Compound & Space group & Case & Method & Computed smallest direct band-gap energy Eg,dir [eV] & measured \\
\hline
Tl3AsS4 & Pnma & on the r2SCAN+rVV10 structure & mTASK & 2.60 & band gap 1.8 eV \\
anti-ReO3 copper nitride & - & single point on the r2SCAN geometry & PBE0 & 2.25 & Cu3N (Pm-3m): smallest direct gap 1.79 eV (direct Tauc gap, N-rich film sputtered in pure N2 at 3.5 Pa, surface oxidised, transmission) \\
C & Fd-3m & - & B3LYP & 7.43 & smallest direct gap 7.3 eV (ultraviolet reflectance with Kramers-Kronig analysis) \\
Ba2YInTe5 & Cmc21 & on the r2SCAN+rVV10 structure & G₀W₀@r2SCAN & 1.79 & band gap 1.36 eV (powder, diffuse reflectance) \\